DFT results

- CuRh2 in I4/mmm, No. 139: PET-OMat-S (machine-learned potential) energy of formation 0.07 eV per atom
- Ru2Cu2Zn3Cd in Fmmm, No. 69, +2% biaxial strain in the (001) plane, other dimensions held: SevenNet-0 (machine-learned potential) lowest optical phonon at the zone centre (negative if imaginary) 37.99 cm⁻¹
- SrCuZn2Ga in Imm2, No. 44: HSE06 calculated band gap 0.00 eV
- LaCuNiGe2 in I-4m2, No. 119: PET-OMat-S (machine-learned potential) lowest optical phonon at the zone centre (negative if imaginary) 57.83 cm⁻¹
- CuAu-ordered copper indium disulfide in P-4m2, No. 115, -0.5% biaxial strain in the (001) plane: LDA volume 20.3 Å³ per atom [experiment: unstrained CuInS2 (I-42d): volume = 21.20 Å³/atom (diffraction)]
- In2Ga3AlN6 in P3m1, No. 156: GFN1-xTB (tight binding) (remark: without LO-TO splitting) top optical phonon 545 cm⁻¹
- Ta2V3Re in R-3m: PBEsol elastic constant C33 398.4 GPa, elastic constant C44 113.2 GPa, Poisson's ratio (Hill average) 0.315, longitudinal speed of sound in a polycrystal 5.435 km/s, transverse speed of sound in a polycrystal 2.826 km/s, elastic Debye temperature 382.0 K
- In2Al3PAs4 in I-4m2, No. 119: PET-MAD-S 1.6 (machine-learned potential) energy of formation -0.52 eV per atom
- YAgTe2 in P-421m, No. 113: optB88-vdW calculated band gap 0.81 eV
- AgZn2AlO4 in I-42m, No. 121: PBEsol volume 12.1 Å³ per atom
- HgCd3STe3 in P3m1, on the lattice of HgZn3STe3: r2SCAN mean distance to the nearest neighbour 2.595 Å, mean distance from the Cd site to its 4 nearest neighbours 2.617 Å
- Hf3S4Se2 in Cm, No. 8: HSE06+D3(BJ) (remark: doubtful) mean electron mass 0.54 electron masses